Computed values

| formula | symmetry | case | functional | remark | result | experimental value |
|---|---|---|---|---|---|---|
| LuCuO₂ | R3̄m, #166 | - | MACE-MPA-0 (machine-learned potential) | - | elastic stiffness coefficient c44 21.39 GPa; Poisson's ratio νH in the Hill approximation 0.352 | - |
| RaSrPd₂O₆ | P3m1, #156 | - | DFT (PBEsol) | - | volume 14.8 A^3/atom | - |
| Li₂LaBiTe₄ | P2/m, #10 | lattice fixed to that of Li₂YBiTe₄ | r2SCAN+D3(BJ)+SOC | - | computed band gap 0.98 eV | - |
| BAl4As4Sb | Imm2 | - | DFT (r2SCAN) | - | enthalpy of formation -0.27 eV atom⁻¹ | - |
| CrAl₃Ga | R3̄m, #166 | - | hybrid DFT (HSE06) | - | bulk elastic modulus 100 GPa | - |
| zircon (ZrSiO₄) | - | - | DFT (r2SCAN) | - | enthalpy of formation -3.47 eV atom⁻¹ | formation enthalpy = -2033.4 kJ/mol (zircon) |
| GaBP₂ | R3m, #160 | - | optPBE-vdW | - | electron band mass 0.33 mₑ | - |
| Na3TaSe4 | I-42m | - | DFT (PBEsol) | without LO-TO splitting | maximum zone-center phonon frequency (no LO-TO splitting) 275 1/cm | - |
| HfZr3C2As2 | P3m1 | - | vdW-DF3-opt1 | doubtful: it includes the strain energy of another functional's geometry | enthalpy of formation -1.08 eV atom⁻¹ | - |
| SrLaAg2Ge2 | P-3m1 | - | hybrid DFT (HSE06) | doubtful: it relaxed to a cell whose proportions differ from the given one's by over 8% | bulk elastic modulus 56 GPa | - |
| CaSiPAs | I212121 | - | DFT (PBEsol) | - | computed smallest valence-to-conduction band gap at the same k-point 1.221 eV | - |
| LiCu₃SSe | P3m1, #156 | - | DFT (LDA) | - | harmonic average of the effective mass of holes over crystal directions 0.583 mₑ | - |
| trigonal Se | P3₁21, #152 | under an applied pressure of 6 GPa | rev-vdW-DF2 | - | volume 21.7 A^3/atom | Se (P3121) at ambient pressure: volume = 26.10 Å³/atom (diffraction) |
| In₄S₅Te | C2/m, #12 | - | hybrid DFT (HSE06) | doubtful: the gap is so narrow that the bands may be inverted | harmonic average of the effective mass of holes over crystal directions 0.189 mₑ | - |
| Ag3As11 | Cm | +2% biaxial strain in the (001) plane, other dimensions held | EV93 | - | computed band gap 0.62 eV | - |
| Mg₆S₂Te₃Se | Cm, #8 | - | DFT (r2SCAN) | - | computed band gap 2.22 eV | - |
| TiNb₂AlC₃ | R3m, #160 | - | DFT (r2SCAN) | - | volume 11.9 A^3/atom | - |
| LaTeF | R-3m | - | GW (G0W0@r2SCAN) | - | computed smallest valence-to-conduction band gap at the same k-point 2.427 eV | - |
| wurtzite-stannite Cu₂ZnSiS₄ | - | under an applied pressure of 2.5 GPa | hybrid DFT (HSE06) | - | computed smallest valence-to-conduction band gap at the same k-point 2.833 eV | Cu2ZnSiS4 (wurtz-stannite, Pmn21) at ambient pressure: smallest direct gap = 3.48 eV (single crystal, E parallel to c, extrapolated to 0 K, piezoreflectance) |
| AgAlSiTe₃Se | P1, #1 | - | DFT (r2SCAN) | - | low-frequency dielectric constant 9.9 | - |
| MgPo | F4̄3m, #216 | - | DFT (PBEsol) | without LO-TO splitting | maximum zone-center phonon frequency (no LO-TO splitting) 217 1/cm | - |
| Ca₂Pt₃Sb | R3̄m, #166 | - | hybrid DFT (HSE06) | doubtful: it includes the strain energy of another functional's geometry | enthalpy of formation -1.00 eV atom⁻¹ | - |
| MnCd₃Se₄ | P4̄2m, #111 | lattice fixed to that of MnHg₃Se₄ | DFT (r2SCAN) | - | mean NN distance 2.601 Å; Cd-site bond length averaged over the 4 nearest neighbours 2.668 Å | - |
| Zr₂Fe₂Al | Immm, #71 | under uniaxial strain of +1.5% in the [100] direction | EAM (force field) | without LO-TO splitting | maximum zone-center phonon frequency (no LO-TO splitting) 347 1/cm | - |
| Cs₄BiSb₃N₄ | Cm, #8 | - | PET-OMAD-S (machine-learned potential) | - | bulk elastic modulus 6 GPa | - |
| Sn4Se5 | I4/m | on the lattice of Sn4S5 | MACE-MPA-0 (machine-learned potential) | without LO-TO splitting | maximum zone-center phonon frequency (no LO-TO splitting) 155 1/cm | - |
| LiHfIrSi | F4̄3m, #216 | - | DFT (LDA) | - | low-frequency dielectric constant 26.1 | - |
| MgTiCuPt | F4̄3m, #216 | - | AM05 | doubtful: it includes the strain energy of another functional's geometry | enthalpy of formation -0.49 eV atom⁻¹ | - |
| CuGa₃P₂Te₂ | P4̄m2, #115 | - | r2SCANh | - | computed band gap 1.13 eV | - |
| Ag5Sn | C2 | - | mBEEF | - | volume 18.2 A^3/atom | - |
| La₄In₄SeS | C2/m, #12 | - | DFT (PBEsol) | - | lowest zone-centre optic mode frequency (negative when imaginary) 54.61 1/cm | - |
| GaNbO₄ | I4̄m2, #119 | - | DFT (r2SCAN) | doubtful | electron band mass 0.57 mₑ | - |